Computed values

We ran DFT-LDA on Sr2SiO4 in Fddd and found that its electron effective mass is 0.42 m_e. We ran vdW-DF3-opt1 on Zr3SiSe in Cmcm (+0.8% biaxial strain in the (001) plane) and found that its calculated band gap is 0.00 eV. We ran DFT (PBEsol) on ZrPdAl in P63/mmc and found that its resistivity times mean free path, ρλ (along c) is 9.776 10⁻¹⁶ Ω m². When Cd3Pb2STe4 in R3m is calculated with r²SCAN+rVV10, the volume is 36.3 Å³/atom. We ran r2SCAN meta-GGA on MoRh2Si in P4/mmm and found that its volume is 13.5 Å³/atom. We ran HSE06 hybrid DFT on RhAg4 in I4/m and found that its lowest optical phonon at the zone centre (negative if imaginary) is 103.8 cm⁻¹. When NbWMo2 in Imm2 is calculated with DFT (PBEsol) (remark: without LO-TO splitting), the highest zone-center phonon is 271 cm-1. When coloradoite (mercury telluride) (at 2 GPa) is calculated with DFT (PBEsol) (remark: without LO-TO splitting), the highest zone-center phonon is 121 cm-1. As measured, HgTe (zinc blende, F-43m) has a highest zone-centre phonon of 116 cm⁻¹ (film, 1.5 K, resonant Raman scattering).